Calculations on double perovskite Ba2ScNbO6 (Fm-3m) (+1.6% biaxial strain in the (001) plane) with HSE06 yield a calculated minimum direct energy gap of 4.132 eV. With PBE, we obtain for cubic SrZrO3 (Pm-3m) an electron band mass of 0.51 mₑ. Calculations on argutite (GeO₂) with PBE yield an energy difference ΔE with respect to the P3221 phase of -36.52 meV atom⁻¹. With PBE, we obtain for Y₂Al₃BN₆ (P3m1) a ρ of 3.974 g/cm^3, a mean distance to the closest neighbouring atom of 1.869 Å, a lattice parameter along the a axis of 3.278 Å, a unit cell dimension c of 15.87 Å and a mean bond length between the Y site and its 4 nearest neighbours of 2.174 Å. Calculations on Hf₂GeSiO₈ (Cmm2) (sheared by +5.4% between the [001] and [100] axes) with HSE06@PBE yield a calculated minimum direct energy gap of 4.655 eV. With LDA, we obtain for Sc₂AlN₃ (P-3m1) a formation energy from the elements of -2.10 eV per atom. With PBEsol, we obtain for RuNiSi₄ (R-3m) a ρ of 5.423 g/cm^3, a mean distance to the closest neighbouring atom of 2.371 Å, a lattice parameter along the a axis of 3.827 Å, a unit cell dimension c of 39.42 Å and a mean bond length between the Ru site and its 8 nearest neighbours of 2.434 Å. With HSE06@PBE, we obtain for K₃Na₂Cl₅ (Immm) (-0.5% uniaxial strain parallel to [010]) a calculated minimum direct energy gap of 6.422 eV. With PBE, we obtain for Mg₄SnGeSi₂N₈ (P1) (+0.75% uniaxial strain parallel to [100]) an atomic volume of 12.0 Å^3/atom. When SiSe2 (phase not stated) is measured, the band gap is 2.4 eV. Calculations on SiSe₂ (P3₁21) with PBE yield a calculated E_gap of 1.46 eV. With PBEsol, we obtain for In₃P₂Sb (P3m1) (+2% (0001) biaxial strain) a lattice strain Δd/d0 of the (0001) planes of -1.181 %. With SCAN, we obtain for westerveldite (FeAs) (remark: doubtful) a D(E) averaged from about 0.2 eV below to about 0.2 eV above EF of 0.075 states/eV per atom. With MACE-MPA-0 (machine-learned potential), we obtain for Ta4PtAl11 (C222) an atomic volume of 15.4 Å^3/atom. With WC, we obtain for CrN (I4/mmm) (remark: doubtful) a D(E) averaged from about 0.4 eV below to about 0.4 eV above EF of 0.599 states/eV per atom. Calculations on InAlO3 (R32) with PBE yield an electron band mass of 0.25 mₑ. Calculations on BaPb2As2O8 (P1) (+2% biaxial strain in the (010) plane) with SevenNet-l3i5 (machine-learned potential) yield an atomic volume of 16.7 Å^3/atom. Calculations on VSn₂S₆ (P-3m1) (under 2 GPa pressure) with rev-vdW-DF2 yield a magnetic moment of 0.11 μ_B/atom. In experiments on ZnO (P63mc), the Young's modulus is 123.5 GPa (bulk reference value, conventional grain size). In experiments on ZnO (wurtzite, P63mc), the shear modulus is 46 GPa (single crystal, average computed from measured stiffnesses). Calculations on B3 ZnO with PBEsol yield a Voigt–Reuss–Hill shear modulus of 39.56 GPa, an E_VRH of 108.8 GPa, a stiffness matrix element C11 of 170.6 GPa, a stiffness matrix element C12 of 132.4 GPa and a stiffness matrix element C44 of 64.16 GPa. Calculations on BaHfV2O7 (Imma) with r2SCAN yield a magnetic moment of 0.18 μ_B/atom. Calculations on PtPdSi₂ (P2₁/m) with rev-vdW-DF2 yield a D(E) averaged from about 0.2 eV below to about 0.2 eV above EF of 0.234 states/eV per atom. With r2SCAN, we obtain for NaLiO (P6₃/mmc) (remark: doubtful: it includes the strain energy of another functional's geometry) an energy difference ΔE with respect to the F-43m phase of -74.68 meV atom⁻¹. With rev-vdW-DF2, we obtain for AlPS4 (I222) (+2.4% biaxial strain in the (001) plane) an E_strain of 4.854 meV atom⁻¹ and an average of the two in-plane principal stresses (tension taken as positive) of 1.383 GPa. Calculations on ScInAlN₃ (P3m1) (sheared by +3.6% between the [1-100] and [0001] axes) with PBE yield a direction-averaged hole mass mh (harmonic mean) of 0.588 mₑ, an E_strain of 4.906 meV atom⁻¹ and a tangential stress of 3.977 GPa. Calculations on SiGe (R3m) (+0.8% (0001) biaxial strain) with PET-MAD-S 1.6 (machine-learned potential) yield a wavenumber of the lowest-lying optical phonon at the Brillouin zone centre (negative if imaginary) of 100.7 cm^-1. Calculations on Ga₃N₂As (I-4m2) with LDA yield a formation energy from the elements of -0.37 eV per atom. Calculations on TaNbP₂ (Pc) (-0.75% (001) biaxial strain) with LDA yield an E_strain of 2.505 meV atom⁻¹ and an average of the two in-plane principal stresses (tension taken as positive) of -3.272 GPa. In the lab, SnO2 (P42/mnm) shows a Young's modulus of 263 GPa (298 K) and a Poisson's ratio of 0.29 (single crystal, Voigt-Reuss-Hill average of ultrasonic elastic constants). In the lab, SnO2 (cassiterite, P42/mnm) shows a longitudinal speed of sound of 6.95 km/s (mean value for mineral). In the lab, SnO2 (rutile, P42/mnm) shows a shear modulus of 101.8 GPa, a transverse speed of sound of 3.84 km/s and a Debye temperature of 554.8 K (298 K, from elastic constants, Hill average of measured single-crystal constants). With PET-OMat-S (machine-learned potential), we obtain for scrutinyite-type SnO₂ a Voigt–Reuss–Hill shear modulus of 77.32 GPa, an E_VRH of 200.9 GPa, a νH of 0.299, a polycrystalline P-wave velocity of 6.326 km/s, a transverse sound velocity vt of the polycrystalline aggregate of 3.386 km/s and an elastic Debye temperature θD of 486.9 K. Calculations on ZrSnSe₄ (P-4m2) (under 4 GPa pressure) with PET-OMAD-S (machine-learned potential) yield an atomic volume of 23.2 Å^3/atom. Calculations on HfTiO₄ (Pmc2₁) (-0.75% (100) biaxial strain) with PBEsol yield an atomic volume of 18.1 Å^3/atom. With r2SCAN, we obtain for Ag₅CuSn₂ (Pmm2) an atomic volume of 18.1 Å^3/atom. With PBE, we obtain for Ti2NbN3 (P-3m1) a D(E) averaged from about 0.2 eV below to about 0.2 eV above EF of 0.458 states/eV per atom. With EAM (force field), we obtain for PtCu₆ (R-3m) a stiffness matrix element C44 of 37.94 GPa, a νH of 0.362, a polycrystalline P-wave velocity of 4.146 km/s, a transverse sound velocity vt of the polycrystalline aggregate of 1.928 km/s and an elastic Debye temperature θD of 281.3 K.